We ran SevenNet-0 (machine-learned potential) on ScBiAs2O8 [Pnc2] and found that its modulus of rigidity (Hill average) is 37.13 GPa, its Young's modulus E in the Hill approximation is 101.2 GPa, its largest normal-mode wavenumber at the simulation cell's Brillouin-zone center is 819.4 cm-1, its ΔH_mix relative to BiAsO₄ (Pbcn) and ScAsO₄ (Pbcn) is 24.67 meV/atom, its isotropic Poisson ratio (VRH) is 0.363 and its polycrystalline P-wave velocity is 5.399 km/s. We ran PET-OMAD-S (machine-learned potential) on rhombohedral InGa₅Sb₆ [R3, no. 146] and found that its modulus of rigidity (Hill average) is 24.51 GPa, its Young's modulus E in the Hill approximation is 62.66 GPa, its elastic tensor component C11 is 82.01 GPa, its elastic tensor component C12 is 34.69 GPa, its elastic tensor component C13 is 23.63 GPa and its elastic tensor component C33 is 95.68 GPa. When rhombohedral LaPdAuZn [R3m, no. 160] is calculated with SevenNet-l3i5 (machine-learned potential), the modulus of rigidity (Hill average) is 20.11 GPa, the Young's modulus E in the Hill approximation is 55.79 GPa, the elastic tensor component C11 is 118.2 GPa, the elastic tensor component C12 is 82.57 GPa, the elastic tensor component C13 is 64.02 GPa and the elastic tensor component C33 is 95.67 GPa. We ran PET-OMat-S (machine-learned potential) on tetragonal Zr₂RuIn [P4/mmm, no. 123] and found that its modulus of rigidity (Hill average) is 29.48 GPa, its Young's modulus E in the Hill approximation is 80.99 GPa, its elastic tensor component C11 is 205.4 GPa, its elastic tensor component C12 is 71.61 GPa, its elastic tensor component C13 is 80.39 GPa and its elastic tensor component C33 is 118.5 GPa. When CaY2Ag2Au [I4mm] is calculated with MACE-MPA-0 (machine-learned potential), the modulus of rigidity (Hill average) is 25.57 GPa, the Young's modulus E in the Hill approximation is 65.67 GPa, the elastic tensor component C11 is 89.67 GPa, the elastic tensor component C12 is 30.06 GPa, the elastic tensor component C13 is 33.57 GPa and the elastic tensor component C33 is 82.46 GPa. We ran PET-OMat-S (machine-learned potential) on tetragonal Na₂ZnGeTe₄ [I-4, no. 82] and found that its modulus of rigidity (Hill average) is 6.68 GPa, its Young's modulus E in the Hill approximation is 18.05 GPa, its elastic tensor component C11 is 42.97 GPa, its elastic tensor component C12 is 15.57 GPa, its elastic tensor component C13 is 17.85 GPa and its elastic tensor component C33 is 17.27 GPa. We ran MACE-MPA-0 (machine-learned potential) on BaSr3CaTe5 [Cm] and found that its modulus of rigidity (Hill average) is 21.51 GPa, its Young's modulus E in the Hill approximation is 53.29 GPa, its largest normal-mode wavenumber at the simulation cell's Brillouin-zone center is 149.8 cm-1, its ΔH_mix relative to BaCa₄Te₅ (C2/m) and BaSr₄Te₅ (C2/m) is 4.043 meV/atom, its isotropic Poisson ratio (VRH) is 0.239 and its polycrystalline P-wave velocity is 3.653 km/s. When In2Sc2Zr [I4/mmm] is calculated with SevenNet-l3i5 (machine-learned potential) (remark: doubtful: the cell is unstable against strain in DFT), the modulus of rigidity (Hill average) is 8.26 GPa, the Young's modulus E in the Hill approximation is 23.64 GPa, the elastic tensor component C11 is 82.28 GPa, the elastic tensor component C12 is 37.72 GPa, the elastic tensor component C13 is 45.21 GPa and the elastic tensor component C33 is 97.20 GPa. When rhombohedral magnesium tin nitride (MgSnN₂) [R3m, no. 160] is calculated with PET-OMat-S (machine-learned potential), the modulus of rigidity (Hill average) is 59.37 GPa, the Young's modulus E in the Hill approximation is 151.3 GPa, the elastic tensor component C11 is 216.9 GPa, the elastic tensor component C12 is 75.54 GPa, the elastic tensor component C13 is 50.12 GPa and the elastic tensor component C33 is 219.4 GPa. When monoclinic HfTiCN [P2/m, no. 10] is calculated with PET-OMat-S (machine-learned potential), the modulus of rigidity (Hill average) is 171.2 GPa, the Young's modulus E in the Hill approximation is 417.7 GPa, the isotropic Poisson ratio (VRH) is 0.220, the polycrystalline P-wave velocity is 7.085 km/s, the transverse elastic wave velocity in the polycrystal is 4.247 km/s and the Debye temperature derived from elastic moduli is 628.3 K. Measurements on HfTiCN (alloy, Fm-3m) find a Poisson's ratio of 0.21 (sound velocity). We ran MACE-MPA-0 (machine-learned potential) on hexagonal ScGaCO [P6₃mc, no. 186] and found that its modulus of rigidity (Hill average) is 86.02 GPa, its Young's modulus E in the Hill approximation is 220.4 GPa, its elastic tensor component C11 is 322.1 GPa, its elastic tensor component C12 is 126.2 GPa, its elastic tensor component C13 is 92.73 GPa and its elastic tensor component C33 is 258.4 GPa. We ran MACE-MPA-0 (machine-learned potential) on cubic Sr₂AgAl [Fm-3m, no. 225] and found that its modulus of rigidity (Hill average) is 17.60 GPa, its Young's modulus E in the Hill approximation is 43.16 GPa, its elastic tensor component C11 is 41.36 GPa, its elastic tensor component C12 is 18.77 GPa, its elastic tensor component C44 is 23.68 GPa and its isotropic Poisson ratio (VRH) is 0.227. We ran PET-OMAD-S (machine-learned potential) on trigonal SnGeSi₄ [P3m1, no. 156] and found that its modulus of rigidity (Hill average) is 38.68 GPa, its Young's modulus E in the Hill approximation is 98.48 GPa, its elastic tensor component C11 is 130.8 GPa, its elastic tensor component C12 is 44.72 GPa, its elastic tensor component C13 is 39.87 GPa and its elastic tensor component C33 is 141.0 GPa. We ran PET-OMat-S (machine-learned potential) on rhombohedral LaBi₄AgS₈ [R3m, no. 160] and found that its modulus of rigidity (Hill average) is 9.88 GPa, its Young's modulus E in the Hill approximation is 27.60 GPa, its elastic tensor component C11 is 65.17 GPa, its elastic tensor component C12 is 41.44 GPa, its elastic tensor component C13 is 34.20 GPa and its elastic tensor component C33 is 53.99 GPa. We ran PET-OMat-S (machine-learned potential) on rhombohedral NaLi₂BiBr₆ [R-3, no. 148] and found that its modulus of rigidity (Hill average) is 9.04 GPa, its Young's modulus E in the Hill approximation is 22.04 GPa, its elastic tensor component C11 is 31.23 GPa, its elastic tensor component C12 is 9.63 GPa, its elastic tensor component C13 is 5.82 GPa and its elastic tensor component C33 is 18.17 GPa. When monoclinic KRbSrCd₂S₄ [Cm, no. 8] is calculated with PET-OMat-S+D3(BJ) (machine-learned potential), the modulus of rigidity (Hill average) is 14.49 GPa, the Young's modulus E in the Hill approximation is 36.95 GPa, the largest normal-mode wavenumber at the simulation cell's Brillouin-zone center is 297.4 cm-1, the ΔH_mix relative to Rb₂SrCd₂S₄ (C2/m) and K₂SrCd₂S₄ (C2/m) is 1.361 meV/atom, the isotropic Poisson ratio (VRH) is 0.275 and the polycrystalline P-wave velocity is 3.507 km/s. When TiNb5Al2C4 [P3m1] is calculated with PET-OMAD-S (machine-learned potential), the modulus of rigidity (Hill average) is 112.2 GPa, the Young's modulus E in the Hill approximation is 277.0 GPa, the elastic tensor component C11 is 305.5 GPa, the elastic tensor component C12 is 89.40 GPa, the elastic tensor component C13 is 120.4 GPa and the elastic tensor component C33 is 297.2 GPa. When tetragonal InAl₂P₂N [I-4m2, no. 119] is calculated with PET-OMat-S (machine-learned potential), the modulus of rigidity (Hill average) is 43.75 GPa, the Young's modulus E in the Hill approximation is 113.2 GPa, the elastic tensor component C11 is 164.3 GPa, the elastic tensor component C12 is 52.73 GPa, the elastic tensor component C13 is 72.14 GPa and the elastic tensor component C33 is 109.7 GPa. When rhombohedral Hg₂Cd₃S₂Te₃ [R3m, no. 160] is calculated with Stillinger-Weber (force field), the modulus of rigidity (Hill average) is 21.10 GPa, the Young's modulus E in the Hill approximation is 55.35 GPa, the elastic tensor component C11 is 77.84 GPa, the elastic tensor component C12 is 34.62 GPa, the elastic tensor component C13 is 32.63 GPa and the elastic tensor component C33 is 84.88 GPa. When V3In [Cmmm] is calculated with HSE12s (remark: doubtful: the cell is unstable against strain in DFT), the modulus of rigidity (Hill average) is 49.97 GPa, the Young's modulus E in the Hill approximation is 135.4 GPa, the isotropic Poisson ratio (VRH) is 0.355, the polycrystalline P-wave velocity is 5.503 km/s, the transverse elastic wave velocity in the polycrystal is 2.611 km/s and the Debye temperature derived from elastic moduli is 353.4 K. We ran DFT-HSE06 on Ag2HfP2 [P-3m1] and found that its modulus of rigidity (Hill average) is 53.22 GPa, its Young's modulus E in the Hill approximation is 136.8 GPa, its elastic tensor component C11 is 183.8 GPa, its elastic tensor component C12 is 81.56 GPa, its elastic tensor component C13 is 75.56 GPa and its elastic tensor component C33 is 133.9 GPa. When orthorhombic copper germanium telluride (Cu₂GeTe₃) [Imm2, no. 44] is calculated with PET-OMAD-S (machine-learned potential), the modulus of rigidity (Hill average) is 19.23 GPa, the Young's modulus E in the Hill approximation is 51.71 GPa, the isotropic Poisson ratio (VRH) is 0.344, the polycrystalline P-wave velocity is 3.640 km/s, the transverse elastic wave velocity in the polycrystal is 1.774 km/s and the Debye temperature derived from elastic moduli is 199.3 K. When rhombohedral RbYSSe [R3m, no. 160] is calculated with PET-OMAD-S+D3(BJ) (machine-learned potential), the modulus of rigidity (Hill average) is 28.62 GPa, the Young's modulus E in the Hill approximation is 71.26 GPa, the elastic tensor component C11 is 85.83 GPa, the elastic tensor component C12 is 23.43 GPa, the elastic tensor component C13 is 29.89 GPa and the elastic tensor component C33 is 81.25 GPa. When Li2Ga2Se3Te [C2] is calculated with PET-MAD-S 1.6 (machine-learned potential), the modulus of rigidity (Hill average) is 17.60 GPa, the Young's modulus E in the Hill approximation is 45.19 GPa, the isotropic Poisson ratio (VRH) is 0.284, the polycrystalline P-wave velocity is 3.679 km/s, the transverse elastic wave velocity in the polycrystal is 2.020 km/s and the Debye temperature derived from elastic moduli is 229.5 K. We ran PET-OMat-S (machine-learned potential) on rhombohedral Ga₆AlP₅As₂ [R3m, no. 160] and found that its modulus of rigidity (Hill average) is 45.83 GPa, its Young's modulus E in the Hill approximation is 113.3 GPa, its elastic tensor component C11 is 140.1 GPa, its elastic tensor component C12 is 41.51 GPa, its elastic tensor component C13 is 32.42 GPa and its elastic tensor component C33 is 150.7 GPa. We ran PET-OMAD-S (machine-learned potential) on tetragonal Pt₂CuIn [I4/mmm, no. 139] and found that its modulus of rigidity (Hill average) is 56.16 GPa, its Young's modulus E in the Hill approximation is 153.0 GPa, its elastic tensor component C11 is 236.2 GPa, its elastic tensor component C12 is 155.1 GPa, its elastic tensor component C13 is 159.7 GPa and its elastic tensor component C33 is 240.4 GPa. We ran PET-OMAD-S (machine-learned potential) on trigonal Cd₂Zn₂SSe₃ [P3m1, no. 156] and found that its modulus of rigidity (Hill average) is 19.99 GPa, its Young's modulus E in the Hill approximation is 53.76 GPa, its elastic tensor component C11 is 82.93 GPa, its elastic tensor component C12 is 44.86 GPa, its elastic tensor component C13 is 39.14 GPa and its elastic tensor component C33 is 108.2 GPa. When Ag2O3 [Fdd2] is calculated with PET-OMAD-S (machine-learned potential), the modulus of rigidity (Hill average) is 35.53 GPa, the Young's modulus E in the Hill approximation is 93.99 GPa, the isotropic Poisson ratio (VRH) is 0.323, the polycrystalline P-wave velocity is 4.367 km/s, the transverse elastic wave velocity in the polycrystal is 2.233 km/s and the Debye temperature derived from elastic moduli is 322.7 K. When trigonal LaAl₂C₂ [P-3m1, no. 164] is calculated with PET-MAD-S 1.6 (machine-learned potential), the modulus of rigidity (Hill average) is 107.4 GPa, the Young's modulus E in the Hill approximation is 250.6 GPa, the elastic tensor component C11 is 262.8 GPa, the elastic tensor component C12 is 49.13 GPa, the elastic tensor component C13 is 64.19 GPa and the elastic tensor component C33 is 247.3 GPa. When tetragonal K₂CdCl₂Br₂ [I4/mmm, no. 139] is calculated with WC, the modulus of rigidity (Hill average) is 7.62 GPa, the Young's modulus E in the Hill approximation is 20.23 GPa, the elastic tensor component C11 is 42.88 GPa, the elastic tensor component C12 is 8.21 GPa and the elastic tensor component C13 is 10.08 GPa. When rhombohedral In₄AlP₄Sb [R3m, no. 160] is calculated with DFT-PBEsol, the modulus of rigidity (Hill average) is 27.49 GPa, the Young's modulus E in the Hill approximation is 71.83 GPa, the elastic tensor component C11 is 102.1 GPa, the elastic tensor component C12 is 44.78 GPa, the elastic tensor component C13 is 36.46 GPa and the elastic tensor component C33 is 117.0 GPa. We ran PET-MAD-S 1.6+D3(BJ) (machine-learned potential) on monoclinic MgCd₃STe₃ [Pm, no. 6] and found that its modulus of rigidity (Hill average) is 13.70 GPa, its Young's modulus E in the Hill approximation is 37.18 GPa, its largest normal-mode wavenumber at the simulation cell's Brillouin-zone center is 314.0 cm-1, its isotropic Poisson ratio (VRH) is 0.356, its polycrystalline P-wave velocity is 3.462 km/s and its transverse elastic wave velocity in the polycrystal is 1.635 km/s.